First-principles data

compound & space group & case & theory & remark & result & experimental value \\
\hline
Cr4SnSe8 & R-3m & - & HSE06 & - & largest local magnetic moment (spin contribution) 3.048 Bohr magnetons & - \\
NiWO4 & P2/c & - & AK13 & not the ground state & largest local magnetic moment (spin contribution) 1.666 Bohr magnetons & ordered moment = 2.25 μB (for Ni, by neutron diffraction, on a single crystal) \\
Li3SbNi2O6 (010) surface & C2/m, monoclinic & film 4.5 angstroms in thickness & r2SCAN+SOC & - & largest local magnetic moment (spin contribution) 1.613 Bohr magnetons; largest single-atom μ_orb (magnitude) 0.085 Bohr magnetons & - \\
A-type Y2O3 & - & phosphorus incorporated on the oxygen sublattice (P(O)) (6-fold site), 1 out of 18 & r2SCAN+D3(BJ) & doubtful: differences from other cells or methods may come from unequal k-meshes, smearings or other settings & largest local magnetic moment (spin contribution) 0.579 Bohr magnetons & - \\
MgCe6Sn intermetallic & P4/mmm, tetragonal & - & PBEsol & - & largest local magnetic moment (spin contribution) 0.733 Bohr magnetons & - \\
monoclinic FeNbO4 & P2/c & - & PBEsol & - & largest local magnetic moment (spin contribution) 3.964 Bohr magnetons & - \\
copper mercury oxide (CuHgO2) & C2/m, monoclinic & (010) face, film 9.0 angstroms in thickness & PBEsol & - & largest local magnetic moment (spin contribution) 0.446 Bohr magnetons & - \\
Mg2CuTeO6 & P1 & - & r2SCAN-L & - & largest local magnetic moment (spin contribution) 0.642 Bohr magnetons & - \\
KFeMo2O8 & P-3m1 & (10-10) surface, 9.8 Å film & PBEsol & - & largest local magnetic moment (spin contribution) 2.673 Bohr magnetons & - \\
Cs2MoOCl5 (100) surface & I4mm, tetragonal & film 10.7 angstroms in thickness & HSE12s & - & largest local magnetic moment (spin contribution) 0.507 Bohr magnetons & - \\
ScCo intermetallic & Pm-3m, cubic & (110) face, film 13.0 angstroms in thickness & WC & - & largest local magnetic moment (spin contribution) 0.542 Bohr magnetons & - \\
Sr2HFCl2 & P-4m2 & neutral Sr vacancy, 24-atom cell & WC & doubtful: differences from other cells or methods may come from unequal k-meshes, smearings or other settings & largest local magnetic moment (spin contribution) 0.236 Bohr magnetons & - \\